| formula | space group | system | lab value | functional | remark | result |
|---|---|---|---|---|---|---|
| diindium pentatelluride | No. 87 | - | - | PBE | - | calculated band gap Eg 1.07 eV |
| LaY | P3m1 | +0.75% shear strain between [1-100] and [11-20] | - | MACE-MPA-0 (machine-learned potential) | - | E_strain 0.117 meV per atom; τ 0.144 GPa |
| MgZn3O4 | No. 156 | +1% uniaxial strain along [0001] | - | PBEsol | - | a-axis lattice constant 3.241 Å; c 10.47 Å; crystal density 4.960 g/cm^3; average nearest-neighbor distance 1.975 Å; minimum first-shell coordination distance d_min of Mg 1.963 Å; largest Mg–ligand distance in the first coordination shell 1.988 Å |
| TaWCN | No. 25 | -1.5% uniaxial strain along [001] | - | PET-OMat-S (machine-learned potential) | - | E_strain 4.273 meV per atom; uniaxial tensile stress (negative in compression) -8.664 GPa |
| Fe5Co3Ni2 | No. 65 | +1% biaxial strain in the (001) plane | - | PBEsol | - | atomic volume 10.8 A^3/atom |
| Zn6SeTe5 | No. 164 | - | - | PBEsol | - | a-axis lattice constant 3.929 Å; c 19.62 Å; crystal density 7.022 g/cm^3; average nearest-neighbor distance 2.775 Å |
| Ti3HfCN3 | No. 38 | +2.25% biaxial strain in the (100) plane | - | PBE | - | largest N–ligand distance in the first coordination shell 2.298 Å; out-of-plane strain ε⊥ for the (100) orientation -1.263 % |
| MnRu2Al | I4/mmm | -1% biaxial strain in the (001) plane | - | LDA | - | magnetic moment per atom 0.00 μB per atom |
| Co7Cu | No. 12 | +1% uniaxial strain along [001] | - | PBEsol | - | largest Cu–ligand distance in the first coordination shell 2.501 Å; strain averaged over the two transverse directions -0.357 % |
| CoCuAl2 | P4/mmm | - | - | PBEsol | - | atomic volume 12.0 A^3/atom |
| Pb3Hf2TiO9 | No. 6 | - | - | r2SCAN | doubtful | formation enthalpy -2.76 eV atom⁻¹ |
| Al2GaNAs2 | No. 71 | at 2 GPa | - | PBE | - | density of states N(E) averaged over approximately EF ± 0.2 eV 0.224 states/eV per atom |
| ZnCd3O4 | No. 215 | - | ZnCd3O4 (alloy, Fm-3m): optical gap 2.8 eV | HSE06+D3(BJ)-ATM | - | calculated lowest direct band-gap energy E_dir 1.207 eV |
| ZrNbNi2 | No. 6 | - | - | r2SCAN | - | density of states N(E) averaged over approximately EF ± 0.2 eV 0.995 states/eV per atom; mean magnitude of the group velocity on the Fermi surface 1.979 10⁵ m/s |
| TiTaAl2 | No. 156 | -2.4% biaxial strain in the (0001) plane | - | PBE | - | atomic volume 16.6 A^3/atom |
| zirconium silicate | No. 216 | - | ZrSiO4 (phase not stated): electronic permittivity 3.8 (from refractive index squared); ZrSiO4 (zircon, I41/amd): refractive index 1.94 (single crystal, at 589 nm), size of the birefringence 0.059 (high-type zircon) | PBE | - | frequency of the lowest Γ-point optical mode (negative values denote imaginary frequencies) 47.12 cm-1; average high-frequency dielectric constant 2.311; long-wavelength index of refraction (isotropic average) 1.520; birefringence (ne − no) 0.000 |
| rock-salt TiN | Fm-3m | +2% uniaxial strain along [001] | - | GFN1-xTB (tight binding) | - | frequency of the lowest Γ-point optical mode (negative values denote imaginary frequencies) 234.9 cm-1 |
| ReSTe | No. 187 | - | - | LDA | - | density of states N(E) averaged over approximately EF ± 0.2 eV 0.873 states/eV per atom |
| ZrTi2O | Cmmm | +1.8% shear strain between [001] and [100] | - | TPSS | - | density of states N(E) averaged over approximately EF ± 0.2 eV 0.704 states/eV per atom |
| dhcp gold | - | - | Au (Fm-3m): volume 16.88 Å³/atom (293 K, diffraction) | LDA | - | atomic volume 16.6 A^3/atom |
| Sn2Ge2Se3Te | Pm | +1.12% shear strain between [010] and [001] | - | HSE06@PBE | - | calculated band gap Eg 0.99 eV |
| ThMnSe3 | No. 63 | - | - | PBEsol | not the ground state | formation enthalpy -1.17 eV atom⁻¹ |
| HfPdSi | Pnma | at 15 GPa | - | PET-MAD-S 1.6+D3(BJ) (machine-learned potential) | without LO-TO splitting | ω_max(Γ) 420 cm-1 |
| Rb4AgFeF8 | No. 12 | - | - | PBEsol | not the ground state; doubtful | minimum first-shell coordination distance d_min of Fe 1.908 Å |